DFT results

rVV10 gives Li2ReBr6 [P-31m] (remark: not the ground state) a calculated band gap of 0.81 eV. r²SCAN gives ZrTi2MoN4 [R3m] (-0.5% biaxial strain in the (0001) plane) (remark: doubtful: the average over energy may be far from the value at the Fermi level itself, and can even change the other way) an average DOS within approximately ±0.2 eV of the Fermi level of 0.435 states/eV per atom. PBEsol predicts that CaSnTeO6 [P312] (uniaxially strained by +3% along [1-100]) has a hole effective mass (harmonic mean over directions) of 3.375 m₀, an E_strained − E_unstrained of 6.123 meV/atom and a uniaxial normal stress (compression negative) of 5.019 GPa. PBEsol predicts that Mo4IrRhCu2 [P4/mmm] has a formation enthalpy of 0.06 eV atom⁻¹. DSH gives beta-CuCNS [R3m] a calculated direct band gap of 4.824 eV. Measurements on CuCNS (rhombohedral beta-CuCNS, R3m) find a smallest direct gap of 3.84 eV (film, UV-vis absorption). PBEsol predicts that cubic barium titanate ((001)-plane biaxial strain: -2.4%) has an E_strained − E_unstrained of 17.48 meV/atom and an average in-plane normal stress (+ tensile, − compressive) of -9.590 GPa. PET-MAD-S 1.6 (machine-learned potential) gives Sc6AsN5 [P31m] (+1% biaxial strain in the (0001) plane) a volume per atom of 15.8 Å³ per atom. PBEsol gives WTaCo3Ir [R3m] a volume per atom of 12.9 Å³ per atom. r2SCAN+D3(BJ) gives SiCl4 (silicon tetrachloride) [I-43m] (under 1.5 GPa) an effective mass of electrons of 0.83 m₀. r2SCAN+D3(BJ) predicts that Ti2Cl3Br3 [Amm2] ((010)-plane biaxial strain: +3%) has a distance from bromine to the furthest atom in its first coordination sphere of 2.600 Å and a lattice strain Δd/d_0 of the (010) planes of -1.298 %. PBEsol+U predicts that CaNiF6 [R-3] ((11-20)-plane biaxial strain: +1.2%) has an E_strained − E_unstrained of 0.594 meV/atom and an average in-plane normal stress (+ tensile, − compressive) of 0.593 GPa. PBEsol gives KLiCdSe2 [C2/m] a calculated direct band gap of 1.476 eV. r²SCAN gives Zr2NiSi2 [Immm] a volume per atom of 15.9 Å³ per atom. HSE06+D3 predicts that TiSn2S3Se3 [R3] (uniaxially strained by +2% along [11-20]) has a calculated direct band gap of 1.283 eV, an E_strained − E_unstrained of 2.729 meV/atom and a uniaxial normal stress (compression negative) of 1.879 GPa. r²SCAN gives BaCoC2O6 [R-3m] a formation enthalpy of -1.88 eV atom⁻¹. r²SCAN predicts that FeCo3Pd [P-1] (ordered, space group P-1, 75% unlike pairs) has an average DOS within approximately ±0.4 eV of the Fermi level of 0.790 states/eV per atom, an electron spin polarization in an energy window around E_F of -68.82 % and a largest single-site spin moment (m_max) of 2.960 μB. r²SCAN predicts that Cu4Co8Sn3Si [R-3m] (under 4 GPa) has a calculated band gap of 0.00 eV. PET-OMat-S (machine-learned potential) predicts that Sr2UZnO6 [Fm-3m] has a volume per atom of 14.4 Å³ per atom. r²SCAN gives Y3CoZn2 [P4/mmm] an electron spin polarization in an energy window around E_F of -6.65 % and a largest single-site spin moment (m_max) of 1.541 μB. mBJ gives Cd4Se3Te [Cm] ((100)-plane biaxial strain: -1.2%) a calculated band gap of 1.58 eV. MVS gives Nd3FeSn [Pm-3m] (in the unit cell of Sc3FeSn) (remark: doubtful) a calculated band gap of 0.00 eV. vdW-DF3-opt1 predicts that Zr2Ga3 [Cmcm] has a calculated band gap of 0.00 eV. PBEsol predicts that Cu2HgGeOTe3 [Cm] has a density ρ of 7.061 g cm⁻³, a mean nearest-neighbour distance of 2.256 Å, a cell length a of 8.350 Å, a lattice constant b of 8.310 Å, a unit cell dimension c of 6.765 Å and a conventional-cell β of 126.8 deg. PET-OMat-S (machine-learned potential) gives Cu4LiAl [C2/m] (uniaxial strain ∥ [001]: +2%, transverse dimensions constant) an E_strained − E_unstrained of 2.350 meV/atom and a uniaxial normal stress (compression negative) of 2.937 GPa. TASK gives Rb2MnBr4 [I4/mmm] (remark: not the ground state) a calculated band gap of 3.52 eV. HSE06 gives TlPdF3 [Pm-3m] a calculated band gap of 0.00 eV. PBEsol+SOC gives Ta2VFe3 [R-3m] (ferromagnetic alignment) a net magnetization of 0.34 μB per atom. PET-OMat-S (machine-learned potential) predicts that CoPt3 [P4/nmm] (remark: without LO-TO splitting) has a highest-frequency Γ mode without LO–TO splitting of 227 1/cm. r2SCAN+D3(BJ)-ATM predicts that C14H14Cl2N2OZn [P-1] has a calculated direct band gap of 2.103 eV. SevenNet-0 (machine-learned potential) gives TaRuCuPt [Pmmm] (remark: doubtful: it relaxed to a cell whose proportions differ from the given one's by over 8%) a formation enthalpy of -0.31 eV atom⁻¹. TPSS gives FeNiAs [P-62m] (remark: not the ground state; doubtful) a volume per atom of 12.3 Å³ per atom. PET-OMat-S (machine-learned potential) predicts that Pt2PdFe9 [P4/mmm] (uniaxially strained by -1% along [001]) has a volume per atom of 13.0 Å³ per atom.